Simulation summary

| formula | symmetry | case | method | atomic volume [Å³ per atom] | experimental value |
|---|---|---|---|---|---|
| InGa₄AlSb₆ (indium gallium aluminum antimonide) | P3m1, trigonal | - | DFT (r2SCAN) | 30.0 | - |
| Ag₂GeS₃TeZn | Cm, monoclinic | - | hybrid DFT (HSE06) | 23.7 | - |
| AlHNaP | P6₃mc, hexagonal | at 2.5 gigapascals | MACE-MPA-0 (machine-learned potential) | 16.1 | - |
| CuO | P42/mmc | - | DFT (r2SCAN) | 10.7 | CuO (C2/c): volume 10.11 Å³/atom (diffraction) |